layered LCO, +1.5% uniaxial strain along [0001] / DFT-PBE (remark: without LO-TO splitting) / maximum zone-center phonon frequency (no LO-TO splitting) 565 1/cm; vs experiment: unstrained LiCoO2 (rhombohedral layered, R-3m): highest zone-centre phonon = 595 cm⁻¹ (Raman spectroscopy)
O$_8$WZn$_6$ in Fm$\bar{3}$m / PBE+U (remark: without LO-TO splitting) / maximum zone-center phonon frequency (no LO-TO splitting) 586 1/cm
Ge$_2$N$_2$O in Cmc2$_1$ / DFT-PBE (remark: without LO-TO splitting) / maximum zone-center phonon frequency (no LO-TO splitting) 858 1/cm
SrNi2Ag3 in P6/mmm / MACE-MPA-0 (machine-learned potential) (remark: without LO-TO splitting) / maximum zone-center phonon frequency (no LO-TO splitting) 191 1/cm
BaO$_6$PbSnSr in P3m1 / DFT-PBE (remark: without LO-TO splitting) / maximum zone-center phonon frequency (no LO-TO splitting) 574 1/cm
BrSbTl$_2$ in P$\bar{6}$m2 / DFT (LDA) (remark: without LO-TO splitting) / maximum zone-center phonon frequency (no LO-TO splitting) 154 1/cm
CsO3Br in R3m / DFT-PBEsol (remark: without LO-TO splitting) / maximum zone-center phonon frequency (no LO-TO splitting) 778 1/cm
Mg4HfSiO8 in F-43m / DFT-PBEsol (remark: without LO-TO splitting) / maximum zone-center phonon frequency (no LO-TO splitting) 830 1/cm
O$_6$Pb$_2$TiZr in Imm2 / MACE-MPA-0 (machine-learned potential) (remark: without LO-TO splitting) / maximum zone-center phonon frequency (no LO-TO splitting) 759 1/cm
Cd2PI in P3m1, +1% uniaxial strain along [11-20] / DFT-PBEsol (remark: without LO-TO splitting) / maximum zone-center phonon frequency (no LO-TO splitting) 299 1/cm
Li$_2$PbSn in P4/mmm / vdW-DF-cx (remark: without LO-TO splitting) / maximum zone-center phonon frequency (no LO-TO splitting) 305 1/cm
Al$_2$Sb$_3$Sc in P$\bar{6}$m2 / PET-OMAD-S (machine-learned potential) (remark: without LO-TO splitting) / maximum zone-center phonon frequency (no LO-TO splitting) 263 1/cm
Mo$_2$TaTi in Imm2 / SevenNet-0 (machine-learned potential) (remark: without LO-TO splitting) / maximum zone-center phonon frequency (no LO-TO splitting) 208 1/cm
hexagonal B$_2$Re in P6$_3$/mmc / DFT-r2SCAN (remark: without LO-TO splitting) / maximum zone-center phonon frequency (no LO-TO splitting) 800 1/cm
MoTe$_4$W, isolated sheet / DFT-r2SCAN (remark: without LO-TO splitting) / maximum zone-center phonon frequency (no LO-TO splitting) 284 1/cm
zinc-blende FeN, +2.4% biaxial strain in the (001) plane, other dimensions held / DFT-PBE (remark: without LO-TO splitting) / maximum zone-center phonon frequency (no LO-TO splitting) 579 1/cm
HgZnSe2 in P3m1 / DFT-PBE (remark: without LO-TO splitting) / maximum zone-center phonon frequency (no LO-TO splitting) 207 1/cm
Ge$_7$Si in P3m1, +2% biaxial strain in the (0001) plane / GFN1-xTB (tight binding) (remark: without LO-TO splitting) / maximum zone-center phonon frequency (no LO-TO splitting) 304 1/cm
MoWS4, sheet, +1.5% biaxial strain in its plane / Stillinger-Weber (force field) (remark: without LO-TO splitting) / maximum zone-center phonon frequency (no LO-TO splitting) 498 1/cm
N$_2$NbZr in P4/mmm, +3.6% biaxial strain in the (001) plane, other dimensions held / DFT-r2SCAN (remark: without LO-TO splitting) / maximum zone-center phonon frequency (no LO-TO splitting) 474 1/cm
S in P3$_1$21 / DFT-PBEsol (remark: without LO-TO splitting) / maximum zone-center phonon frequency (no LO-TO splitting) 473 1/cm; vs experiment: S (orthorhombic S8, Fddd): highest zone-centre phonon = 470 cm⁻¹ (powder, Raman)
Ta$_3$W$_2$ in Fmmm / EAM (force field) (remark: without LO-TO splitting) / maximum zone-center phonon frequency (no LO-TO splitting) 207 1/cm
NbSi$_4$Ti$_2$V in Pmmm / PET-OMAD-S (machine-learned potential) (remark: without LO-TO splitting) / maximum zone-center phonon frequency (no LO-TO splitting) 409 1/cm
Au$_2$Mn in I4/mmm, at 5 GPa / DFT-PBE (remark: without LO-TO splitting) / maximum zone-center phonon frequency (no LO-TO splitting) 189 1/cm